Computed values

orthorhombic zinc metasilicate (ZnSiO3) [Imm2, no. 44], started as Cm
functional: MACE-MPA-0 (machine-learned potential)
volume: 9.2 Å³/atom
expt.: ZnSiO3 (C2/c): volume 11.05 Å³/atom (diffraction)

tetragonal Ca2AlTaO6 [P4/mmm, no. 123]
functional: SevenNet-l3i5 (machine-learned potential)
volume: 11.9 Å³/atom

SnPbSTe [R3m]
functional: rev-vdW-DF2
volume: 37.7 Å³/atom

monoclinic CdZn3O4 [Pm, no. 6]
functional: DFT-PBE
volume: 13.4 Å³/atom